First-principles data

GW (G0W0 from PBE) predicts that zinc-blende SiGe has a computed minimum vertical band gap of 2.202 eV.
r²SCAN gives calcium iodide [Pnnm, orthorhombic] (+0.8% uniaxial strain along [010]) an average volume per atom of 41.8 Å3/atom.
PBEsol predicts that NiMn [P4/mmm, tetragonal] has a heat of formation of -0.09 eV atom⁻¹.
PBEsol predicts that GeSiO4 [P63, hexagonal] (+1.5% uniaxial strain along [0001]) has an electron effective mass of 0.54 m0.
PBE gives MgGeZn2O4 [P3m1, trigonal] (on the lattice of MgCdZn2O4) a min. optical phonon freq. at Γ (imag. as negative) of 16.34 cm-1.
PBE predicts that CrVSe4 [Imma, orthorhombic] has a lattice parameter a of 6.876 Å, a cell parameter along the b axis of 7.334 Å, a lattice parameter c of 10.01 Å, a mass density of 5.511 g cm⁻³, an avg. NN distance rNN of 2.501 Å and a minimum distance from Se to its nearest neighbors of 2.496 Å.
TASK predicts that CdCl2-type NiCl2 [R-3m] (+2% biaxial strain in the (0001) plane, other dimensions held) has a computed electronic band gap of 2.35 eV. Experiment gives unstrained NiCl2 (R-3m) a band gap of 4.7 eV.
PBEsol predicts that ScInN2 [P4/mmm, tetragonal] (+0.75% uniaxial strain along [001]) (remark: without LO-TO splitting) has a top zone-centre optical mode of 493 cm-1.
PBEsol predicts that KFeSe2 [C2/c, monoclinic] (+1.5% biaxial strain in the (001) plane) has an average volume per atom of 26.3 Å3/atom.
Stillinger-Weber (force field) gives CdHgSe2 [P-4m2, tetragonal] (on the lattice of CdHgS2) an isotropic shear modulus μ (Hill approximation) of 26.36 GPa, a VRH Young's modulus of 70.48 GPa, an elastic tensor component C11 of 109.9 GPa, an elastic tensor component C12 of 47.67 GPa, an elastic tensor component C13 of 58.29 GPa and an elastic tensor component C33 of 99.95 GPa.
PET-MAD-S 1.6 (machine-learned potential) predicts that Si5Ge3 [P-43m, cubic] (at 1.5 GPa) has a min. optical phonon freq. at Γ (imag. as negative) of 109.4 cm-1.
PBE predicts that AuSn2Sb2 [Aea2, orthorhombic] (remark: doubtful) has a density of states within about 0.2 eV of the Fermi energy of 0.472 states/eV per atom.
PBE+D3(BJ) gives CdI2-type hafnium diselenide (-3% biaxial strain in the (0001) plane) (remark: without LO-TO splitting) a top zone-centre optical mode of 232 cm-1.
PBEsol gives Ge5S2Se3 [Immm, orthorhombic] (at 0.5 GPa) a longest S–X distance (X = first-shell neighbor) of 2.731 Å and a volumetric change of -0.699 %.
WC gives AlGa2N3 [Cmc21, orthorhombic] (+2.4% uniaxial strain along [010]) a computed electronic band gap of 2.50 eV. Experimentally, AlGa2N3 (alloy, P63mc) has a band gap of 4.09 eV (film, photoluminescence peak).
LAK predicts that CaCu5-type LaCo5 has a density of states within about 0.2 eV of the Fermi energy of 1.165 states/eV per atom, a spin polarisation near the Fermi level of -64.77 % and a highest spin moment of any atom of 1.972 Bohr magnetons. In the lab, it shows an ordered moment of 1.6 μB (for Co, 293 K, time-of-flight neutron powder diffraction).